Calculated properties

PBE predicts that MnZn5Te6 (P3m1) has a total magnetic moment per atom of 0.42 μB per atom.
SCAN predicts that MnTe (P63/mmc) (at 0.5 GPa) has a total magnetic moment per atom of 0.00 μB per atom.
PBEsol gives Cu2MnSn (Ama2, orthorhombic) (remark: not the ground state) a total magnetic moment per atom of 0.66 μB per atom. Experiment gives Cu2MnSn (L2_1, Fm-3m) a saturation moment per atom of 1.03 μB.
PBEsol predicts that MnOsTi2 (Fm-3m, cubic) (P = 3 GPa) has a total magnetic moment per atom of 0.11 μB per atom.
SCAN predicts that layered perovskite Sr2MoO4 (I4/mmm) (on the lattice of Sr2SnO4) has a total magnetic moment per atom of 0.26 μB per atom.
LDA gives FeNbSe4 (P-6m2) (+1.2% biaxial strain in the (0001) plane) a total magnetic moment per atom of 0.25 μB per atom.
PBE+D3 predicts that CuBeCl4 (P-4m2) (remark: doubtful: the run may have ended in a false, metastable or unconverged electronic or spin state) has a total magnetic moment per atom of 0.00 μB per atom.
PBE+U predicts that GdPtHg (Pnma) has a total magnetic moment per atom of 2.42 μB per atom.
LDA gives AgNiRh6 (P-6m2, hexagonal) a total magnetic moment per atom of 0.39 μB per atom.
WC predicts that AgCo3 (Imm2, orthorhombic) has a total magnetic moment per atom of 1.24 μB per atom.
PBE gives B4Fe3Ni (Pmn2_1, orthorhombic) (+2.25% (100) biaxial strain) a total magnetic moment per atom of 0.32 μB per atom.
LDA gives Cr3Se4 (C2/m, monoclinic) (FM spin arrangement) a total magnetic moment per atom of 1.30 μB per atom.
r²SCAN gives Ba2O6PrSb (Fm-3m, cubic) (+2.4% (110) biaxial strain) a total magnetic moment per atom of 0.20 μB per atom.
PBE predicts that MnSb2W (P-3m1, trigonal) has a total magnetic moment per atom of 0.79 μB per atom.
PBE predicts that CoNiSn2 (Pmm2, orthorhombic) (uniaxial [100] strain of +1.2%) has a total magnetic moment per atom of 0.10 μB per atom.
rev-vdW-DF2 gives CrS4V (P-6m2, hexagonal) (+1.5% (0001) biaxial strain, out-of-plane dimension fixed) a total magnetic moment per atom of 0.11 μB per atom.
MS2 gives bcc Fe (Im-3m) a total magnetic moment per atom of 2.06 μB per atom. Measurements on it find a saturation moment per atom of 2.22 μB (magnetization).
PBE predicts that CsCl-type CuTi has a total magnetic moment per atom of 0.45 μB per atom.
r²SCAN predicts that MnS2Zn (P-3m1, trigonal) (remark: not the ground state) has a total magnetic moment per atom of 1.25 μB per atom.
vdW-DF-C09 predicts that RuIrCo (P3m1) (-2.25% biaxial strain in the (0001) plane) has a total magnetic moment per atom of 0.00 μB per atom.
PBEsol gives Fe3Na3O8Pt (R-3m, rhombohedral) (cell parameters taken from Na3Fe3NiO8) a total magnetic moment per atom of 0.20 μB per atom.
PBE+U predicts that F5MnRb (Pmc2_1, orthorhombic) has a total magnetic moment per atom of 0.43 μB per atom.
PBE predicts that L12 MnPt3 has a total magnetic moment per atom of 1.05 μB per atom. In the lab, it shows a saturation moment per atom of 1.03 μB (Cu3Au type, 77 K).
rev-vdW-DF2 gives O6RuSr2Ti (I4/m, tetragonal) a total magnetic moment per atom of 0.20 μB per atom.